Formula & Space group & System & experiment & Theory & Computed band-gap energy [eV] \\
\hline
fluorite cadmium fluoride & Fm$\bar{3}$m, #225 & - & band gap = 8.0 eV (approximate) & HSE06@PBE & 5.1 \\
A15 Nb$_3$Ga & - & in the Nb$_3$Sn lattice & unstrained Nb3Ga (A15, Pm-3n): band gap = 0 eV (a metal, no gap) & PBEsol & 0.0 \\
CuAu-ordered InGaP$_2$ & P$\bar{4}$m2, #115 & - & InGaP2 (phase not stated): band gap = 1.83 eV (p-type) & AM05 & 1.0 \\
cesium zinc chloride (CsZnCl$_3$) & Pm$\bar{3}$m, #221 & - & - & HSE06@PBE & 2.7 \\
MgZn$_2$SSe$_2$ & I$\bar{4}$m2, #119 & - & - & HSE06@PBE & 3.0 \\
zincblende boron phosphide & F$\bar{4}$3m, #216 & - & band gap = 2.0 eV (298 K) & WC & 1.1 \\
Ta-Ti-Mo compound TaTiMo & P3m1, #156 & - & - & PBEsol & 0.0 \\
hafnium germanide (Hf$_2$Ge) & I4/mcm, #140 & - & band gap = 0 eV (metallic, no gap) & PBE & 0.0 \\
GePdSi & P4/nmm & - & - & PBE & 0.0 \\
tantalum nitride (TaN) & P$\bar{6}$2m, #189 & at 9 GPa & TaN (ε, hexagonal, P-62m) at ambient pressure: band gap = 0 eV (a metal, no gap) & PBE & 0.0 \\
rocksalt titanium nitride & Fm$\bar{3}$m, #225 & at 7.5 GPa & TiN (rock-salt (B1), Fm-3m) at ambient pressure: band gap = 0 eV (a metal, no gap) & WC & 0.0 \\
cubic diamond (carbon) & - & at 5 GPa & C (diamond, Fd-3m) at ambient pressure: band gap = 5.4 eV (0 K) & non-SCC DFTB (tight binding) & 7.8 \\
cubic barium fluoride & Fm$\bar{3}$m, #225 & uniaxially strained by +2.4% along [001] & unstrained BaF2 (Fm-3m): band gap = 10.5 eV & B3LYP & 9.0 \\
B$_4$PAsSb$_2$ & I$\bar{4}$2m, #121 & - & - & HSE06@PBE & 1.3 \\
BaBe2N2 & I4/mcm & on the lattice of SrBe2N2 & - & HSE06@PBE & 2.4 \\
sodium lithium antimonide (NaLi$_2$Sb) & Fm$\bar{3}$m, #225 & at 7.5 GPa & - & LDA & 0.7 \\